How well do first-principles methods describe C9H10ClFO2S (P-1)?

Volume
- measured: 10.88 Å³/atom (298 K, diffraction)
- calculated, r2SCAN+rVV10: 10.07 Å³/atom